Calculated properties

HSE06 hybrid DFT predicts that AgMg2InS4 [Cm] has a calculated lowest direct bandgap of 1.75 eV. In the lab, PdK2C2 (P-3m1) shows a smallest direct gap of 2.55 eV (powder, diffuse reflectance). HSE06 hybrid DFT gives trigonal PdK2C2 [P-3m1] a calculated lowest direct bandgap of 2.29 eV. HSE06 hybrid DFT predicts that tetragonal Ga2SiS [P-4m2] has a calculated lowest direct bandgap of 1.09 eV and a calculated Eg (with SOC) of 1.03 eV. HSE06+D3 gives Sb4Te3Se3 [Cm] a calculated lowest direct bandgap of 0.19 eV, a density ρ of 6.59 g/cc and a ΔE vs. competing phases of 5 meV atom⁻¹. r2SCAN+rVV10 gives orthorhombic Zr2CaBaO6 [Imm2] a calculated lowest direct bandgap of 4.30 eV. HSE06 hybrid DFT gives Zn5TeSe4 [I-4m2] a calculated lowest direct bandgap of 1.99 eV, a calculated Eg (with SOC) of 1.76 eV, a density ρ of 5.26 g/cc and a ΔE vs. competing phases of 14 meV atom⁻¹. Experiment gives Ga2ZnTe4 (I-4) a band gap of 1.35 eV (defect chalcopyrite, 298 K, structure uncertain). HSE06 hybrid DFT gives defect chalcopyrite Ga2ZnTe4 a calculated lowest direct bandgap of 1.94 eV. HSE06 hybrid DFT predicts that langbeinite-type Be3Ca2Cs2F12 has a calculated lowest direct bandgap of 9.43 eV. HSE06 hybrid DFT predicts that Al6WO12 [R-3] has a calculated lowest direct bandgap of 4.71 eV and a calculated Eg (with SOC) of 4.56 eV. r2SCAN+rVV10 gives cubic Cd4TeS3 [P-43m] a calculated lowest direct bandgap of 1.10 eV. HSE06 hybrid DFT gives monoclinic V2Cs4O7 [C2/m] a calculated lowest direct bandgap of 5.17 eV and a calculated Eg (with SOC) of 5.15 eV. HSE06 hybrid DFT gives monoclinic SnAl2Cl8 [C2/c] a calculated lowest direct bandgap of 5.04 eV.